Simulation summary

GaAl3N3As (Pm) was studied in PET-OMat-S (machine-learned potential), where its volume equals 13.4 Å³/atom.

Within DFT (r2SCAN), Ba2 O6 Ta1 Tl1 (Fm-3m, cubic) is found to have a volume of 15.0 Å³/atom.

Within DFT-PBEsol, Mo1 Ni4 (I4/m, tetragonal) (biaxial ε∥ = +1.5%, (001) plane) is found to have a volume of 11.3 Å³/atom. Measurements on unstrained Mo1 Ni4 (I4/m) find a volume of 11.66 Å³/atom (diffraction).

Within PET-OMAD-S (machine-learned potential), As4 Pd4 Zr3 (I-42m, tetragonal) is found to have a volume of 19.7 Å³/atom.